Calculated properties

- In2NbZr (P4/mmm): r2SCAN heat of formation -0.24 eV atom⁻¹
- Ag2O5S (C2/m): r2SCAN heat of formation -0.78 eV atom⁻¹
- Ca3In2Bi4 (Pnnm): r2SCAN+rVV10 heat of formation -0.68 eV atom⁻¹
- AgV3 (Cmmm): r2SCAN heat of formation 0.15 eV atom⁻¹
- SnPuKTe3 (P21/m): r2SCAN+rVV10 heat of formation -1.03 eV atom⁻¹
- Hf4CO (I41md): r2SCAN heat of formation -1.29 eV atom⁻¹
- AlFeMnW (F-43m): r2SCAN heat of formation -0.09 eV atom⁻¹
- CrP (P-6m2): r2SCAN heat of formation -0.39 eV atom⁻¹; vs experiment: CrP (Pnma): formation enthalpy -124.2 kJ/mol, or -0.6434 eV/atom (298.15 K, chemical vapour transport equilibria)
- InPd4Mg5 (P4/mmm): r2SCAN heat of formation -0.61 eV atom⁻¹
- Sn3MnBa4O12 (Im-3m): r2SCAN+U heat of formation -2.51 eV atom⁻¹
- Zr4MgS8 (C2/m): r2SCAN heat of formation -1.79 eV atom⁻¹
- FeK2S2F (P-3m1): r2SCAN heat of formation -1.52 eV atom⁻¹
- MoLaBa2O6 (C2/m): r2SCAN+U heat of formation -2.99 eV atom⁻¹
- BiLa4Sb2P (P2/m): r2SCAN+rVV10 heat of formation -1.50 eV atom⁻¹
- Ce3NaRb3Se8 (R-3m): r2SCAN+rVV10 heat of formation -1.69 eV atom⁻¹
- HfTi4Zn5 (P4/mmm): r2SCAN heat of formation -0.23 eV atom⁻¹